r²SCAN run on As₂HNaSr₂ (P3m1) finished: D_calc = 3.80 g/cc
r²SCAN run on β1-NiZn finished: integrated solar absorptance A_sol of an optically flat surface = 37 %, localized surface plasmon resonance quality factor −ε_1/ε_2 at 633 nm = 0.59, reflectance at 633 nm = 63 %, T_vis (daylight, 10 nm thick film) = 35 %, polarization-dependent reflectance difference (633 nm) = 9 points, imaginary part of the interband dielectric function averaged over 800–2500 nm = 20.0
r²SCAN run on barium zinc fluoride (Cmc2₁) finished: ε_∞ = 2.41, wavenumber of the lowest optical phonon at the Γ point = 53 cm⁻¹, highest Γ-point phonon frequency including LO–TO splitting = 499 cm⁻¹
r²SCAN run on Hg₂LiMg (Fm3̄m) finished: formation energy = -0.31 eV atom⁻¹
r2SCAN+rVV10 run on AlY₃ (Pm3̄m) finished: total magnetic moment per atom = 0.34 Bohr magnetons per atom
r2SCAN+U+rVV10 run on hexagonal strontium nickelate (P6₃/mmc) finished: D_calc = 5.52 g/cc, ΔE vs. competing phases = 15 meV atom⁻¹
r2SCAN+rVV10 run on IO₇Sb₅ (P6̄2c) finished: computed band gap = 2.91 eV; vs experiment: IO7Sb5 (2MC, P21/c): optical gap 3.3 eV (single crystal, 298 K, optical absorption edge)
PBE with spin-orbit coupling, by independent particles and with the shift to HSE06's gap, where absorption reaches 1 per μm run on lead carbonate (R3m), gap: HSE06, wavelength: 589, thickness: 500 (remark: by direct transitions alone, 0.28 eV above the indirect gap) finished: photon energy at α = 1 × 10⁴ cm⁻¹ including spin-orbit coupling (SOC) = 4.86 eV
r²SCAN run on ClIO₂Sb₂ (P1̄) finished: volume = 27.1 Å³ per atom
r2SCAN+rVV10 run on sulphur trioxide (P2₁/c) finished: total magnetic moment per atom = 0.00 Bohr magnetons per atom
PBEsol, for the best-conducting or the mean polarisation run on Li₂PtSb (F4̄3m), wavelength: 633, thickness: 10 finished: lowest plasmon energy ħω_p (highest-conductivity or averaged polarization) = 1.98 eV
HSE06, of the electrons alone, at long wavelengths run on RbIn(SeO3)2 (P-3m1) finished: Δn = 0.125, index of refraction (n) = 1.626
r²SCAN run on MgNaSb (P4/nmm) finished: m_e* = 0.43 m_e
G0W0 from r2SCAN run on strontium magnesium tungstate (I4/m), start: r²SCAN finished: minimum direct G0W0 band gap (r2SCAN starting point) = 5.05 eV, r2SCAN-based G0W0 direct–fundamental gap difference = 0.02 eV; vs experiment: optical gap 3.6 eV (at room temperature, from the onset of optical absorption)
r²SCAN run on CeCoSi₂ (Cmcm) (remark: the magnetic order is undecided) finished: total magnetic moment per atom = 0.00 Bohr magnetons per atom
r²SCAN run on C₃N₃RhSr₃ (P6₃/m) finished: formation energy = -0.73 eV atom⁻¹
GGA-PBEsol run on MoNiP₂ (P6₃/mmc) finished: D_calc = 6.85 g/cc, D(E_F) = 0.27 per eV per atom
HSE run on CsGaS₃ (Cc) finished: computed smallest direct gap = 3.69 eV; vs experiment: CsGaS3 (P21/c): band gap 2.78 eV (powder, optical absorption edge)
DD-r2SCANH with spin-orbit coupling run on Cs₂F₂HI₃ (C2/m) finished: computed band gap = 3.71 eV
G0W0 from r2SCAN run on KS₅SnTa (P1) finished: computed E_g,dir − E_g (G0W0, no excitonic effects) = 0.04 eV
r2SCAN+D4 run on gold cyanide (R3m) finished: formation energy = 0.42 eV atom⁻¹
DD-RSH-CAM with spin-orbit coupling run on GaSe (P-6m2) finished: computed band gap = 2.23 eV; vs experiment: band gap 1.99 eV (band-edge photoluminescence peak)
GGA-PBEsol run on AgHf4N3 (R-3m) finished: thermal pressure coefficient at room temperature (PBEsol) = 4.29 MPa/K
r2SCAN+D4 run on W2O5Cl2 (C2/m) finished: computed Kane parameter E_p for the transition across the lowest direct bandgap = 1.47 eV
r²SCAN run on CsSrBiO3 (P63mc) finished: formation energy = -1.94 eV atom⁻¹
r2SCAN+rVV10 run on Tl2Se3(PF6)2 (P1) finished: formation energy = -2.27 eV atom⁻¹
HSE06, of the electrons alone, at long wavelengths run on B₂NaO₆Ta (P3̄) finished: Δn = 0.239, index of refraction (n) = 1.642
r²SCAN run on palladium monotelluride (Fm3̄m) finished: ΔE vs. competing phases = 87 meV atom⁻¹, D(E_F) = 0.56 per eV per atom
r²SCAN run on Cl₈CoS (I2₁2₁2₁) finished: formation energy = -0.44 eV atom⁻¹
phonons alone in r2SCAN, at 300 K run on ZrNiPd2 (P4/mmm) finished: electron mean free path λ at room temperature (r2SCAN) = 38.9 nm
HSE run on Br₂ClK (C2/m) finished: computed smallest direct gap = 2.93 eV
isotropic Eliashberg theory in PBEsol run on AuB₄Nb₃ (P6̄m2) finished: superconducting transition temperature from isotropic Eliashberg theory = 3.6 K